Computed values

Ba2Nb2O7 (C2/m) (at p = 12 GPa) was studied in AM05, where its calculated Eg^dir equals 2.869 eV. Within HSE12s, LaHfC (Pmmn) is found to have a calculated band gap Eg of 0.0 eV. ordered SnS0.2Se0.4Te0.4 (R3m) was studied in r²SCAN (remark: doubtful: the gap is so narrow that the bands may be inverted), where its electron band mass equals 0.16 m0. Zn4Si (Cmmm) was studied in r²SCAN, where its E_form equals 0.1 eV atom⁻¹. Within r²SCAN, Ca3Cu2Ga (P4/mmm) is found to have an E_form of -0.2 eV atom⁻¹. ordered AlP0.5Sb0.5 (R3m) (at p = 2 GPa) was studied in r²SCAN, where its minimum optical phonon frequency ω_min at the Γ point (imaginary modes negative) equals 44.60 1/cm, its mean κ_lat (T = 300 K) equals 25.47 W/(m K), its κph(300 K) perpendicular to the c axis equals 31.05 W/(m K) and its mean κ_lat of the monoisotopic crystal at room temperature equals 25.74 W/(m K). TiRuAgPt (Pmmm) was studied in GGA-PBEsol (remark: doubtful: the cell's symmetry or starting geometry may have kept it from a lower structure), where its resistivity ρ at 300 K equals 38 μΩ cm. When Bi2Se2Te (R-3m) at ambient pressure is measured, the volume is 29.43 Å³/atom (diffraction). Within BLYP+D3(BJ), skippenite (Bi2Se2Te) (at p = 1.5 GPa) is found to have an average volume per atom of 30 A^3/atom. Within AM05, MgZnHg2O4 (P-1) is found to have a direction-averaged hole mass mh (harmonic mean) of 1.196 m0, a Hill shear modulus of 30.82 GPa, an E_Hill of 83.57 GPa, a Γ-point frequency of the computational cell's topmost phonon branch of 609.6 1/cm, an E_mix (ref. MgHgO2 and ZnHgO2, both C2/c) of 1.135 meV/atom and a Hill-averaged Poisson ratio of 0.356. CuInSiTe4 (I-4) was studied in SevenNet-0 (machine-learned potential), where its minimum optical phonon frequency ω_min at the Γ point (imaginary modes negative) equals 43.11 1/cm. Within WC, AlNi2Cu3 (P6/mmm) (remark: doubtful: it includes the strain energy of another functional's geometry) is found to have an E_form of 0.0 eV atom⁻¹. Fe4GaZn (P-1) was studied in DFT-LDA, where its total magnetic moment per atom equals 1.5 μ_B/atom. Within DFT-LDA, Pd5Pt (P4/mmm) is found to have a density of states within about 0.2 eV of the Fermi energy of 2.145 states/eV per atom. ordered Sr0.5Ca1.5AuSb (P-4m2) was studied in SOGGA, where its average volume per atom equals 26 A^3/atom. B2 PdAl (Pm-3m) (-1.2% biaxial strain in the (001) plane) was studied in r²SCAN, where its calculated band gap Eg equals 0.0 eV. SrAgLiSi2 (I-4m2) (on the lattice of SrAgCuSi2) was studied in r²SCAN, where its mean nearest-neighbour distance equals 2.585 Å and its mean distance between the lithium site and the 4 closest atoms equals 2.568 Å. Ba2CaScSb2 (P-4m2) was studied in GGA-PBEsol, where its density of states within about 0.2 eV of the Fermi energy equals 1.571 states/eV per atom, its Hill shear modulus equals 8.80 GPa, its E_Hill equals 24.22 GPa, its C11 equals 51.98 GPa, its C12 equals 27.05 GPa and its C13 equals 21.53 GPa. AuCuAl2Se4 (I-4) was studied in GGA-PBEsol, where its Debye temperature from elastic constants equals 230.0 K. Y2Sc2AlN5 (Immm) was studied in PET-OMAD-S (machine-learned potential), where its Hill shear modulus equals 125.4 GPa, its E_Hill equals 305.6 GPa, its Hill-averaged Poisson ratio equals 0.219, its longitudinal wave velocity of the polycrystalline aggregate equals 8.315 km s⁻¹, its aggregate shear-wave velocity VS equals 4.990 km s⁻¹ and its Debye temperature from elastic constants equals 717.3 K. HgO (P3221) (+0.8% uniaxial strain along [0001]) was studied in HSE06+D3 (remark: without LO-TO splitting), where its highest Γ-point phonon frequency equals 631 1/cm. Within HISS, TiPtAg (I4mm) (remark: without LO-TO splitting) is found to have a highest Γ-point phonon frequency of 251 1/cm. ScCo2Zr (Fm-3m) was studied in r²SCAN+SOC, where its total magnetic moment per atom equals 0.3 μ_B/atom. Within GGA-PBEsol, Ba2HfS2Se2 (I4/mmm) is found to have a bulk modulus K of 59 GPa. ordered Ga0.625Al0.375Sb0.25As0.75 (Amm2) was studied in PET-OMAD-S (machine-learned potential), where its average volume per atom equals 24 A^3/atom. SrZn2As2 (I4/mmm) was studied in PBEsol+D3 (remark: doubtful: it includes the strain energy of another functional's geometry), where its E_form equals -0.6 eV atom⁻¹. Within GGA-PBEsol, CsRb2BiF6 (R3) is found to have a minimum optical phonon frequency ω_min at the Γ point (imaginary modes negative) of 60.01 1/cm. Measurements on PbSnS2 (Pnma) find an optical gap of 1.05 eV. PbSnS2 (Amm2) was studied in r²SCAN+rVV10, where its calculated band gap Eg equals 0.7 eV. TlAuI2 (C2/m) was studied in r²SCAN, where its cell length a equals 9.425 Å, its lattice constant b equals 6.190 Å, its c-axis lattice parameter equals 6.379 Å, its density equals 6.443 g/cm^3, its mean nearest-neighbour distance equals 2.730 Å and its interaxial angle β in the conventional cell equals 114.9 °. Within r²SCAN, Au2Ga (P6_3/mmc) is found to have a density of states within about 0.2 eV of the Fermi energy of 0.314 states/eV per atom, a C11 of 93.72 GPa, a C12 of 102.3 GPa, a C13 of 104.6 GPa, a C33 of 187.4 GPa and a C44 of 56.89 GPa. ordered Cd0.5Hg0.5Se0.25S0.5Te0.25 (Pm) (-1% uniaxial strain parallel to [010]) was studied in SevenNet-l3i5 (machine-learned potential), where its average volume per atom equals 30 A^3/atom. Within optB88-vdW, gallium orthoniobate (GaNbO4) (C2/m) (remark: doubtful: it includes the strain energy of another functional's geometry) is found to have an E_form of -2.6 eV atom⁻¹. In the lab, YInO3 (P63cm) shows a highest zone-centre phonon of 611 cm⁻¹ (powder, 295 K, Raman). Within GGA-PBEsol, yttrium indate (YInO3) (Pna2_1) (remark: without LO-TO splitting) is found to have a highest Γ-point phonon frequency of 575 1/cm.